First-principles data

Formula & Symmetry & Method & Remark & Result & experiment \\
\hline
Ba$_8$Ti$_3$Nb$_4$O$_{24}$ & P3m1, No. 156 & r²SCANh & - & calculated direct gap E$_g$^dir 3.36 eV; calculated E$_{gap}$ with SO coupling 3.35 eV; ρ$_{calc}$ 6.08 g/cc; signed distance to the hull of all other phases (positive above) 20 meV per atom & - \\
Au$_8$GeS$_6$ & Pna2$_1$, No. 33 & r2SCAN & - & calculated direct gap E$_g$^dir 1.27 eV & - \\
LiCaMgSiN$_3$ & C2/m, No. 12 & HSE06 & - & calculated direct gap E$_g$^dir 4.63 eV & - \\
TiSnO$_4$ & P$\bar{4}$2$_1$m, No. 113 & HSE06 & - & calculated direct gap E$_g$^dir 3.49 eV; calculated E$_{gap}$ with SO coupling 3.49 eV & - \\
Tl2TeS3 & Pnma & HSE06 & - & calculated direct gap E$_g$^dir 2.02 eV; calculated E$_{gap}$ with SO coupling 1.75 eV & smallest direct gap = 1.61 eV (UV/Vis/NIR absorption) \\
SmCuS$_2$ & P2$_1$/c, No. 14 & HSE06 & 4f levels left out & calculated direct gap E$_g$^dir 2.09 eV; calculated E$_{gap}$ with SO coupling 2.08 eV & - \\
Al$_2$VO$_5$ & C2/c, No. 15 & r²SCANh & - & calculated direct gap E$_g$^dir 2.50 eV; ρ$_{calc}$ 4.22 g/cc; signed distance to the hull of all other phases (positive above) 36 meV per atom & - \\
jeppeite (potassium hexatitanate) & - & r²SCANh & - & calculated direct gap E$_g$^dir 4.29 eV; ρ$_{calc}$ 3.60 g/cc; signed distance to the hull of all other phases (positive above) -21 meV per atom & band gap = 3.5 eV (powder), density = 3.3 g/cm³ (single crystal, whiskers) \\
barium tetragermanate & P321, No. 150 & HSE06 & - & calculated direct gap E$_g$^dir 5.22 eV; calculated E$_{gap}$ with SO coupling 5.22 eV; ρ$_{calc}$ 5.08 g/cc; signed distance to the hull of all other phases (positive above) -44 meV per atom & BaGe4O9 (hexagonal): density = 5.09 g/cm³ \\
defect chalcopyrite mercury thiogallate & - & HSE06 & - & calculated direct gap E$_g$^dir 2.66 eV & smallest direct gap = 2.84 eV \\
InCr3Tc2Se8 & R-3m & HSE06 & - & calculated direct gap E$_g$^dir 0.51 eV & - \\
spinel cobalt manganite & - & HSE06 & - & calculated direct gap E$_g$^dir 2.36 eV & - \\